Calculations on a neutral Nb vacancy (next to 8 Nb) in Nb3Mo (Fm-3m) (32-atom cell) with r²SCAN yield an average outward movement of the atoms coordinating the defect site of -0.086 Å and a maximum displacement of a host atom from its unrelaxed position of 0.086 Å.

With r²SCAN, we obtain for Ca4InSb (P4/mmm) a unit-cell parameter a of 5.345 Å and a length of lattice vector c of 7.525 Å.

With r²SCAN, we obtain for BaCaCoN2 (C2/m) (remark: doubtful: it includes the strain energy of another functional's geometry) a formation energy from the elements of -0.65 eV atom⁻¹.

Calculations on double perovskite cesium sodium yttrium chloride with r²SCAN yield a volume of 30.9 Å3/atom. When it is measured, the volume is 30.97 Å³/atom (diffraction).